{"compound": "Zn3V2O8", "space_group": "R-3m", "experiment": "Zn3V2O8 (Cmce): band gap 2.96 eV (powder, UV-vis absorption edge with integrating sphere)", "method": "HSE06", "calculated band gap [eV]": 4.52}
{"compound": "trigonal Co4Al2O9", "space_group": "P-3c1", "method": "HSE06", "calculated band gap [eV]": 3.84}